According to PBE, titanium dioxide (TiO2) (Pca21) (under 6 GPa pressure) has a H − H_fluorite of -239.2 meV atom⁻¹. At the PBE level, In4SbAs3 (P-43m) ((001) in-plane biaxial strain of +3%) shows a theoretical bandgap of 0.00 eV. At the HSE06@PBE level, Ga3AlN4 (Pm) (+4.5% shear strain between [010] and [001]) shows a theoretical bandgap of 3.60 eV. Measurements on Al0.25Ga0.75N (alloy) find an optical gap of 4.2 eV (film, nanostructure, 10 K, approximate absorption edge, waveguide layer in GaN quantum dot heterostructure, photoluminescence excitation). According to GW (G0W0@PBE), AlB2N3 (Cm) has a theoretical bandgap of 4.17 eV. At the PBEsol level, SnSi2O6 (C222) shows a crystallographic density Dx of 3.081 g/cm3, a mean NN distance of 1.653 angstrom, an a of 5.217 angstrom, a b lattice parameter of 9.534 angstrom, a unit-cell parameter c of 5.869 angstrom and an avg. NN distance at the Sn site (4 neighbors) of 1.929 angstrom. According to PBEsol, KBaFe4As4 (C2/m) ((100) in-plane biaxial strain of +0.75%) has a volume per atom of 19.1 Å^3/atom. At the PBE level, InBPAs (P3m1) (remark: doubtful) shows a unit-cell parameter c of 25.27 angstrom. At the PBEsol level, PbSi2C3 (Imm2) shows a conduction-band effective mass of 0.26 m_e. At the PBEsol level, Ag5CdSn2 (Pmm2) (+1% uniaxial strain along [100]) shows an a of 4.790 angstrom, a b lattice parameter of 6.051 angstrom, a unit-cell parameter c of 5.188 angstrom, a crystallographic density Dx of 9.819 g/cm3, a mean NN distance of 2.929 angstrom and a d_min(Cd–first shell) of 2.908 angstrom. According to PBE+D3(BJ), VPtSe2Te2 (P2/m) has a N(E) within ~0.2 eV of EF of 0.458 states/eV per atom, a spin polarization P close to the Fermi level of 49.56 % and a highest spin moment of any atom of 1.465 Bohr magnetons. At the vdW-DF-cx level, Hf2TaNb2C5 (C2/m) (remark: doubtful: it includes the strain energy of another functional's geometry) shows a formation energy from the elements of -0.87 eV atom⁻¹. At the PBEsol level, Ta3VO10 (Pm) (under 4 GPa pressure) shows a theoretical bandgap of 0.75 eV. At the MACE-MPA-0+D3(BJ) (machine-learned potential) level, cubic mercury telluride (F-43m) (+0.8% uniaxial deformation along [001]) (remark: without LO-TO splitting) shows a top zone-centre optical mode of 106 cm⁻¹. Measurements on HgTe (zinc blende, F-43m) find a highest zone-centre phonon of 116 cm⁻¹ (film, 1.5 K, resonant Raman scattering). At the PBE level, cesium peroxide (CsO) (Immm) (using the RbO cell parameters) shows a conduction-band effective mass of 0.55 m_e. According to HSE06@PBE, Mo4S3Se4Te (Pm) (+0.5% uniaxial strain along [010]) has a theoretical bandgap of 1.00 eV. According to LDA, aluminium chloride (AlCl3) (C2/m) has an average high-frequency dielectric constant of 3.203 and a zero-frequency electronic refractive index (directional average) of 1.790. As measured, AlCl3 (C2/m) has a refractive index of 1.56 (at 589 nm).